Computed values

tetragonal diindium pentatelluride (No. 87) / DFT (PBEsol) / Debye temperature Θ<sub>D</sub> from the average sound velocity: 160.4 K
cubic PtPdSi (No. 216) / DFT (PBEsol) (remark: without LO-TO splitting) / highest-frequency Γ mode without LO–TO splitting: 331 cm⁻¹
wurtzite cadmium selenide (No. 186) / SCAN / volume: 29 Å³/atom; vs experiment: volume 28.05 Å³/atom (diffraction)
orthorhombic Co<sub>2</sub>Ni<sub>2</sub>As<sub>3</sub>P (No. 25), P = 20 GPa / SevenNet-0 (machine-learned potential) (remark: doubtful: it relaxed to a cell whose proportions differ from the given one's by over 8%) / volume: 12 Å³/atom
monoclinic Fe<sub>4</sub>PtNi<sub>3</sub> (No. 12) / PET-OMat-S (machine-learned potential) / minimum optical phonon frequency ω<sub>min</sub> at the Γ point (imaginary modes negative): 116.9 cm⁻¹
Zr5C2N3 (R-3m), +2.4% biaxial strain in the (0001) plane / DFT (PBEsol) / volume: 13 Å³/atom
cadmium(II) oxide, two-dimensional crystal, ε<sub>biax</sub> = -1.2% in plane / rSCAN / conduction band minimum below the vacuum level: 3.8 eV
orthorhombic CoCuGaSb (No. 26), +2% biaxial (001) strain at constant perpendicular cell length / DFT (PBEsol) / avg. NN distance r<sub>NN</sub>: 2.453 Å / minimum first-shell distance around Ga: 2.371 Å / distance from gallium to the furthest atom in its first coordination sphere: 2.601 Å
cubic CuFe<sub>2</sub>S<sub>4</sub> (No. 227), P = 1.5 GPa / DFT (r2SCAN) / volume: 15 Å³/atom
δ-hafnium mononitride / DFT (PBEsol) / Debye temperature Θ<sub>D</sub> from the average sound velocity: 512.4 K; vs experiment: Debye temperature 291 K (NaCl type, 298 K, diffraction, X-ray Debye-Waller factors)
CaF2-type nickel disilicide, +1% axial strain in the [111] direction / GFN1-xTB (tight binding) / minimum optical phonon frequency ω<sub>min</sub> at the Γ point (imaginary modes negative): 174.4 cm⁻¹
SnPbSSe, sheet, +0.75% biaxial strain in its plane / HSE06@PBE (remark: doubtful) / conduction band minimum below the vacuum level: 3.2 eV
tetragonal W<sub>2</sub>SeO<sub>9</sub> (No. 123) / DFT (PBE) (remark: doubtful) / density of states within about 0.4 eV of the Fermi energy: 0.315 states/eV per atom
trigonal Cd<sub>6</sub>S<sub>2</sub>Se<sub>3</sub>Te (No. 156) / PBE0+D3(BJ) / calculated VBM–CBM gap: 1.5 eV
tetragonal InGa<sub>2</sub>AlAs<sub>4</sub> (No. 115), -2.4% axial strain in the [100] direction / PET-OMAD-S+D3(BJ) (machine-learned potential) / elastic strain energy: 3.811 meV atom⁻¹ / σ<sub>uniaxial</sub> (tensile > 0): -2.227 GPa
monoclinic LiAgFeTe<sub>2</sub> (No. 12) / MACE-MPA-0 (machine-learned potential) (remark: not the ground state) / volume: 26 Å³/atom
tetragonal MnAl<sub>2</sub>Te<sub>4</sub> (No. 121), applied [001]–[100] shear of +1.8% / DFT (PBE) / effective mass of electrons: 0.70 m0
hexagonal ReSSe (No. 187) / SCAN / density of states within about 0.2 eV of the Fermi energy: 0.772 states/eV per atom
osbornite (titanium mononitride), +1.5% axial strain in the [111] direction / optB88-vdW / density of states within about 0.2 eV of the Fermi energy: 0.437 states/eV per atom / average electron speed at the Fermi level: 6.793 10⁵ m/s
monoclinic ordered GeSe<sub>0.5</sub>Te<sub>0.5</sub> (No. 11), applied [010]–[100] shear of +2.4% / r2SCAN+rVV10 / avg. NN distance r<sub>NN</sub>: 2.623 Å / minimum first-shell distance around Te: 2.785 Å / distance from tellurium to the furthest atom in its first coordination sphere: 3.402 Å
tetragonal AuIn<sub>3</sub> (No. 139) / DFT (PBEsol) / heat of formation: 0.0 eV/atom
Al3P2As (Imm2) / r2SCAN+D3(BJ) / calculated minimum direct band gap: 1.903 eV
hexagonal aluminum nitride (No. 187) / PET-MAD-S 1.6 (machine-learned potential) / E − E<sub>ZB</sub>: 742.9 meV atom⁻¹
D022 tantalum trialuminide, under uniaxial strain of +2% in the [001] direction, other dimensions fixed / EAM (force field) (remark: without LO-TO splitting) / highest-frequency Γ mode without LO–TO splitting: 273 cm⁻¹
trigonal WMo<sub>3</sub>S<sub>6</sub>Se<sub>2</sub> (No. 156), ε<sub>biax</sub> = +3% in the (0001) plane / GFN1-xTB (tight binding) (remark: doubtful: it relaxed to a cell whose proportions differ from the given one's by over 8%) / elastic strain energy: 18.26 meV atom⁻¹ / mean in-plane normal stress in the tension-positive convention: 5.150 GPa
trigonal MgBrI (No. 156) / PBE+D3(BJ) / volume: 30 Å³/atom
cubic barium chloride, under uniaxial strain of +1.5% in the [001] direction, other dimensions fixed / DFT (PBE) / ε(0): 9; vs experiment: unstrained BaCl2 (Pnma): static permittivity 9.81 (298 K)
Ag (Fm-3m) / DFT (PBEsol) / density of states within about 0.2 eV of the Fermi energy: 0.263 states/eV per atom / average electron speed at the Fermi level: 14.21 10⁵ m/s / m.p.: 1210 K; vs experiment: melting point 960 °C (fcc)
monoclinic TiPt<sub>3</sub>SSe<sub>7</sub> (No. 6) / DFT (LDA) (remark: doubtful: it includes the strain energy of another functional's geometry) / heat of formation: -0.5 eV/atom
HgTiO3 (R-3c) / DFT (PBE) / effective mass of electrons: 0.43 m0
monoclinic GeC<sub>5</sub>Si<sub>2</sub> (No. 8), +2% axial strain in the [100] direction / MACE-MPA-0 (machine-learned potential) / elastic strain energy: 5.474 meV atom⁻¹ / σ<sub>uniaxial</sub> (tensile > 0): 8.928 GPa
cubic Mn<sub>3</sub>ZnN (No. 221), -3% biaxial (001) strain at constant perpendicular cell length / PET-OMat-S (machine-learned potential) / elastic strain energy: 25.14 meV atom⁻¹ / mean in-plane normal stress in the tension-positive convention: -13.91 GPa